DFT results

At the DFT-PBE level, Ca$_{2}$Mn$_{6}$As$_{5}$ [I4/mmm] shows a maximum local spin moment of 2.240 Bohr magnetons.
According to PBE+U, GdB$_{2}$C$_{2}$ [P4/mbm] has a maximum local spin moment of 6.910 Bohr magnetons.
According to DFT-HSE06, PbVO$_{3}$ [P4mm] (↑↓↑↓ spin stacking of (100) planes) has a maximum local spin moment of 0.987 Bohr magnetons.
According to rev-vdW-DF2, MnPS3 [C2/m] (-4.5% uniaxial strain along [100], other dimensions held) has a maximum local spin moment of 4.099 Bohr magnetons, a strain-induced change in total energy of 14.03 meV per atom and a tension-positive uniaxial stress of -5.033 GPa. In the lab, unstrained MnPS3 (C2/m) shows an ordered moment of 4.43 μB (for Mn, by neutron diffraction).
At the DFT-PBE level, NbCrN2 [P3m1] (remark: doubtful) shows a maximum local spin moment of 1.695 Bohr magnetons.
At the PBE+U level, Ba$_{2}$La$_{2}$V$_{4}$O$_{11}$ [Cmmm] shows a maximum local spin moment of 1.860 Bohr magnetons.
At the DFT-PBEsol level, LaYCr$_{2}$O$_{6}$ [R3] (uniaxial strain ∥ [0001]: -1%) shows a maximum local spin moment of 2.800 Bohr magnetons.
At the DFT (LDA) level, bracewellite (HCrO$_{2}$) shows a maximum local spin moment of 3.070 Bohr magnetons.